* tetragonal Pt₂AgAu₅ (I4/mmm, #139), -1% uniaxial strain parallel to [110]: TM mean atomic volume 16.5 Å³/atom
* hexagonal Si₃N (P6₃22, #182): r2SCAN+SOC mean atomic volume 12.2 Å³/atom
* tetragonal CdS (P4₂/mnm, #136), -3.6% uniaxial strain parallel to [110]: PBEsol mean atomic volume 25.6 Å³/atom; vs observed: unstrained CdS (F-43m): volume = 24.81 Å³/atom (diffraction)
* cubic Nd₃SrN (Pm3̄m, #221): MACE-MPA-0 (machine-learned potential) mean atomic volume 28.9 Å³/atom
* trigonal CoAu₂AgIn (P3m1, #156): r2SCAN mean atomic volume 18.9 Å³/atom
* cubic NbRu₂Cu (Fm3̄m, #225): PET-MAD-S 1.6 (machine-learned potential) mean atomic volume 14.1 Å³/atom
* tetragonal IrRh₂ (I4/mmm, #139): PET-OMat-S (machine-learned potential) mean atomic volume 14.2 Å³/atom
* cooperite (PtS): PET-MAD-S 1.6 (machine-learned potential) mean atomic volume 18.6 Å³/atom; vs observed: volume = 18.36 Å³/atom (diffraction)
* orthorhombic SrLaSi₂ (Cmcm, #63): HISS mean atomic volume 26.9 Å³/atom
* TaNb5N6 (P-62m): HSEsol mean atomic volume 10.3 Å³/atom
* Zr2Sn2PtS10 (P-3m1), at 1 GPa: vdW-DF-cx mean atomic volume 20.9 Å³/atom
* orthorhombic Zr₂MgAl (Pmmm, #47): SevenNet-0 (machine-learned potential) (remark: doubtful: it relaxed to a cell whose proportions differ from the given one's by over 8%) mean atomic volume 20.7 Å³/atom
* tetragonal MnAg₂AuS₄ (I4̄2m, #121): PBEsol mean atomic volume 20.4 Å³/atom
* NbRu7 (P-6m2): GFN1-xTB (tight binding) mean atomic volume 14.5 Å³/atom
* orthorhombic Mg₃STe₂ (Imm2, #44): HSE06 mean atomic volume 29.6 Å³/atom
* orthorhombic LaCo₃Pd₂ (Cmmm, #65), -2% uniaxial strain parallel to [010]: PBEsol mean atomic volume 15.5 Å³/atom
* rhombohedral FeAuF₆ (R3̄, #148): HSE06 mean atomic volume 14.6 Å³/atom
* tetragonal InSc (P4/mmm, #123): r2SCAN mean atomic volume 22.3 Å³/atom
* orthorhombic TaMo₅ (Cmmm, #65): EAM (force field) mean atomic volume 15.9 Å³/atom
* cubic perovskite SrFeO₃ (Pm3̄m, #221), +3% uniaxial strain parallel to [001]: PBEsol mean atomic volume 11.0 Å³/atom
* tetragonal SrBa₃S₄ (P4/mmm, #123): HSE06 mean atomic volume 31.6 Å³/atom
* monoclinic InGa₂P₃ (Cc, #9): GFN1-xTB (tight binding) mean atomic volume 23.4 Å³/atom
* tetragonal LaAgMgGa₄ (P4/mmm, #123): HSE12s mean atomic volume 21.6 Å³/atom
* AsTe2 (P-3m1): LDA mean atomic volume 26.7 Å³/atom